1. AgCuSnSe3 [Cm], +1.5% [100] uniaxial strain: GGA-PBEsol E_strain 1.027 meV atom⁻¹, σ (uniaxial, tension positive) 0.941 GPa
2. Se [C2/m], at p = 1 GPa: r²SCAN mean atomic volume 22.5 Å³ per atom [experiment: Se (P21/c) at ambient pressure: volume = 29.25 Å³/atom (150 K, diffraction)]
3. tetragonal CsPbI3: PET-MAD-S 1.6 (machine-learned potential) mean atomic volume 49.2 Å³ per atom [experiment: CsPbI3 (Pnma): volume = 44.51 Å³/atom (295 K, diffraction)]
4. AuBiCl4 [Cmmm]: PBE+D3(BJ) d_max from Au to its first coordination shell 2.617 Å